Calculations on the (100) surface of SrCaTi2O6 [I-42m] (8.1 Å film) with DFT-PBE (remark: doubtful: it includes the strain energy of another functional's geometry) yield a surface energy σ of 0.94 J/m^2. With r2SCAN+D3(BJ), we obtain for W2Se3S [Cm] a formation energy per atom of -0.70 eV atom⁻¹. Calculations on tetragonal RuIr2Si6(100) surface [I4/mmm] (3.9 Å thin film) with DFT-PBEsol yield a surface energy σ of 1.38 J/m^2. With DFT-PBE, we obtain for tetragonal HgCd2SeTe2 [I-4m2] a formation energy per atom of -0.39 eV atom⁻¹. With DFT-PBE, we obtain for the (100) surface of SrNi2Ge2 [I4/mmm] (6.2 Å film) (remark: doubtful: it includes the strain energy of another functional's geometry) a surface energy σ of 0.99 J/m^2. Calculations on the (100) surface of GaAlP2 [P-4m2] (17.5 Å film) with HSE06@PBE yield an E_vac − E_CBM of 4.09 eV. With SevenNet-l3i5+D3(BJ) (machine-learned potential), we obtain for Li incorporated on the Na sublattice in antifluorite sodium monoxide (1 out of 32) a substitutional energy of -0.42 eV. With DFT (r2SCAN), we obtain for trigonal BaSr4Ta2Nb2O15 [P3m1] a formation energy per atom of -3.27 eV atom⁻¹. With DFT-PBE, we obtain for Cu3Al [Pmmn] an electronic density of states near the Fermi level (within about 0.2 eV) of 0.322 states/eV per atom. Experiment gives CaC2 (P-1) a volume of 16.32 Å³/atom (diffraction). With DFT (r2SCAN), we obtain for calcium dicarbide-II [C2/c] a mean atomic volume of 16.2 Å3/atom. Calculations on monoclinic Se2S [C2] with DFT (LDA) yield a mixing energy relative to Se and S in the P3121 structure of 19.64 meV atom⁻¹. Calculations on monoclinic Ti2GeSi3(100) surface [C2] (4.2 Å thin film) with DFT-PBE yield a WF of 4.22 eV. With PBE+D4, we obtain for the (11-20) surface of MgHg2S2Se [P3m1] (4.3 Å film) an E_vac − E_CBM of 3.87 eV. With PBEsol+D3(BJ), we obtain for the (001) face of tetragonal lithium metagallate (LiGaO2) [P4_12_12] (9.6 Å thin film) (remark: doubtful: it includes the strain energy of another functional's geometry) a surface energy σ of 1.81 J/m^2. Calculations on the (010) surface of orthorhombic MgGeN2 [Pna21] (13.3 Å film) with PBE+D3 (remark: doubtful: it includes the strain energy of another functional's geometry) yield a surface energy σ of 2.06 J/m^2. Calculations on the (110) surface of Ge2N2O [Cmc21] (19.7 Å film) with DFT-PBEsol yield a theoretical E_g^dir of 2.310 eV.